DFT results

According to HSE06+D3, NaCl-type lanthanum nitride has a Debye temperature of 434 K. Experiment gives it a Debye temperature of 300 K (calorimetric).

At the HSEsol level, face-centered cubic elemental silver shows a Debye temperature of 229 K. When it is measured, the Debye temperature is 225 K (compiled low-temperature limit).

According to r2SCAN0, orthorhombic rubidium graphite (RbC8) in Fddd, no. 70 has a Debye temperature of 764 K. In experiments on it, the Debye temperature is 361.9 K (calorimetric, low-temperature calorimetry).

At the HSE06 level, L12 AuCu3 in Pm-3m, no. 221 shows a Debye temperature of 266 K. Measurements on it find a Debye temperature of 285 K (calorimetric, low-temperature limit).

According to HSE06, marokite (Mn2CaO4) has a Debye temperature of 609 K.

According to r2SCAN0, TlSe-type thallium indium ditelluride has a Debye temperature of 144 K. Experimentally, it has a Debye temperature of 148 K (TlSe type).

At the HSEsol level, cubic aluminum antimonide (AlSb) in F-43m, no. 216 shows a Debye temperature of 300 K. In experiments on AlSb (F-43m), the Debye temperature is 292 K (zincblende, 300 K).

According to r2SCANh, V2CAs MAX phase has a Debye temperature of 668 K. Experiment gives it a Debye temperature of 444 K (211 MAX phase, calorimetric).

According to PBE0, zinc-blende cadmium(II) sulfide in F-43m, no. 216 has a Debye temperature of 227 K. Measurements on CdS (P63mc) find a Debye temperature of 215 K (from elastic constants, low-temperature limit, T = 0).

At the HSEsol level, AuCu3-type In3Yb shows a Debye temperature of 218 K.

At the HSE06 level, rock-salt silver(I) bromide shows a Debye temperature of 140 K. Experiment gives it a Debye temperature of 150 K.

According to HSE06+D3, rhombohedral boron subphosphide (B6P) in R-3m, no. 166 has a Debye temperature of 1416 K. As measured, B6P (R-3m) has a Debye temperature of 1160 K (boron carbide type, from elastic constants, sound velocities).

According to PBE0, LuNi2B2C in I4/mmm has a Debye temperature of 450 K. In experiments on LuNi2B2C (I4/mmm), the Debye temperature is 409 K (single crystal, 77 K, from elastic constants, from ultrasonic single-crystal elastic constants).

According to B3LYP, monoclinic copper germanium sulfide has a Debye temperature of 350 K. In experiments on it, the Debye temperature is 254 K (300 K).

At the HSE06 level, L10 FePt in P4/mmm shows a Debye temperature of 338 K. As measured, FePt (L1_0, P4/mmm) has a Debye temperature of 340 K (correlated Debye model).

At the HSE06+D3 level, orthorhombic NiLuSi3 in Cmmm, no. 65 shows a Debye temperature of 515 K.

According to HSEsol, La3Se4 in I-43d has a Debye temperature of 239 K. In the lab, it shows a Debye temperature of 195 K (calorimetric).

At the PBE0 level, orthorhombic NGO shows a Debye temperature of 508 K. Measurements on it find a Debye temperature of 514.2 K (77 K, from elastic constants, ultrasonic elastic constants).

According to r2SCANh, tetragonal thallium monoselenide in I4/mcm, no. 140 has a Debye temperature of 139 K. In the lab, it shows a Debye temperature of 180 K (tetragonal).

According to r2SCAN0, cubic strontium fluoride in Fm-3m, no. 225 has a Debye temperature of 387 K. In experiments on it, the Debye temperature is 374.7 K (fluorite, 298 K, from elastic constants, Hill average of single-crystal constants, ultrasonic pulse).

At the HSEsol level, cubic Os4LaSb12 in Im-3, no. 204 shows a Debye temperature of 304 K. When Os4LaSb12 (Im-3) is measured, the Debye temperature is 270 K (single crystal, calorimetric, relaxation calorimetry).

According to r2SCAN0, scheelite-type strontium molybdate has a Debye temperature of 384 K. Experimentally, SrMoO4 (I41/a) has a Debye temperature of 252 K (scheelite, from elastic constants).

At the PBE0 level, YIG garnet shows a Debye temperature of 569 K. Measurements on it find a Debye temperature of 562.4 K (garnet).

According to B3LYP, cadmium silicon phosphide chalcopyrite has a Debye temperature of 401 K. Measurements on it find a Debye temperature of 282 K (chalcopyrite).